Calculated properties

NiAs-type titanium arsenide in P63/mmc
functional: r²SCAN
cell volume per atom: 17.6 Å³ per atom

Na3SrTa4O12 in Im-3
functional: r²SCAN
cell volume per atom: 12.1 Å³ per atom

Ti4WGe5Sb5 in Fmmm
functional: r²SCAN
cell volume per atom: 19.5 Å³ per atom

Ba6Sr4V6O25 in P1
functional: r²SCAN
cell volume per atom: 17.1 Å³ per atom

MgTi36InSi16N18 in Amm2
functional: r²SCAN
cell volume per atom: 12.4 Å³ per atom

K3Sc3PoSe5 in P21/m
functional: r²SCAN
cell volume per atom: 27.5 Å³ per atom

CsNaZr5Ni4Cu2Sn6 in P3m1
functional: r²SCAN+rVV10
cell volume per atom: 22.5 Å³ per atom

Sr2AlO2N in Pnma
functional: HSE06
cell volume per atom: 15.2 Å³ per atom

Zn5InTe6 in R3m
functional: MS2
cell volume per atom: 28.2 Å³ per atom

LiSc2Te4 in Fd-3m
functional: r²SCAN+rVV10
cell volume per atom: 30.0 Å³ per atom

MnRhB2 in Amm2
functional: r²SCAN
cell volume per atom: 9.4 Å³ per atom

Ti2GaAl5Ge in I-4m2
functional: r²SCAN
cell volume per atom: 15.9 Å³ per atom

Zn9O8(OH)F in P1
functional: HSE06+D3
cell volume per atom: 11.4 Å³ per atom

Ni8H7 in Fm-3m
functional: r²SCAN
cell volume per atom: 6.5 Å³ per atom

KSr4GdYAl(BO3)6 in P1
functional: r²SCAN
cell volume per atom: 12.0 Å³ per atom

ordered CdTe0.75Se0.25 in I-42m
functional: r²SCAN
cell volume per atom: 33.6 Å³ per atom

Sr3GeO in Pnma
functional: r²SCAN+rVV10
cell volume per atom: 25.4 Å³ per atom
measured: volume = 25.73 Å³/atom (diffraction)

Hf3AsN3 in P-31m
functional: r²SCAN
cell volume per atom: 15.9 Å³ per atom

Sr4ScIrSb2O12 in R-3
functional: r²SCAN
cell volume per atom: 12.9 Å³ per atom

LiCu2O4 in Fd-3m
functional: r²SCAN
cell volume per atom: 9.7 Å³ per atom

Rb4SnGeSi2 in I-4
functional: r²SCAN+rVV10
cell volume per atom: 35.0 Å³ per atom

ThZrBe2Si2 in P-3m1
functional: r²SCAN
cell volume per atom: 16.7 Å³ per atom

Ni5RuPt5Cu in Pmmm
functional: r²SCAN
cell volume per atom: 13.1 Å³ per atom

LiCu3 in P63/mmc
functional: r²SCAN
cell volume per atom: 11.6 Å³ per atom

HfZr4N in C2/c
functional: PBEsol
cell volume per atom: 19.3 Å³ per atom

Rb2Zn2ThSeS4 in C2/m
functional: r²SCAN
cell volume per atom: 28.0 Å³ per atom

CsNbTe2 in P63/mmc
functional: r²SCAN
cell volume per atom: 31.2 Å³ per atom

Ta2CoNiGe2 in Pmn21
functional: r²SCAN
cell volume per atom: 13.9 Å³ per atom

Th2MgZnAs2N2 in P-4m2
functional: r²SCAN
cell volume per atom: 19.5 Å³ per atom

Hf8Al2Bi2N5 in P-3m1
functional: r²SCAN
cell volume per atom: 16.4 Å³ per atom

Mg20Zr9WO40 in C2/m
functional: r²SCAN
cell volume per atom: 12.8 Å³ per atom

HgCdTeSe in R3m
functional: HSE06+D3
cell volume per atom: 30.6 Å³ per atom